First-principles data

formula & symmetry & case & method & atomic volume [Å3/atom] & measured \\
\hline
CS2 & No. 136 & - & rVV10 & 26 & - \\
HfNF & No. 166 & - & DFT (r2SCAN) & 12 & - \\
Sc3Pd2Ga4 & P-6 & - & AM05 & 17 & - \\
Li7Pt & No. 225 & - & MACE-MPA-0 (machine-learned potential) & 16 & - \\
Mg3Cd3Se2Te4 & No. 8 & - & DFT-PBEsol & 32 & - \\
InAs & No. 205 & - & PET-OMat-S (machine-learned potential) & 27 & InAs (F-43m): volume 27.79 Å³/atom (diffraction) \\
AlAgRu3Mo3 & No. 25 & - & DFT (r2SCAN) & 15 & - \\
Ba3GaO & Pm-3m & - & DFT (LDA) & 30 & - \\
SnCoCl6 & No. 148 & - & N12 & 23 & - \\
MoLuN3 & No. 40 & - & WC & 14 & - \\
Zr5Al3 & I4/mcm & -2.25% uniaxial strain along [001] & DFT-PBEsol & 20 & - \\
MgSiO3 & No. 14 & - & r2SCAN+D3(BJ) & 10 & MgSiO3 (Pbca): volume 10.41 Å³/atom (diffraction) \\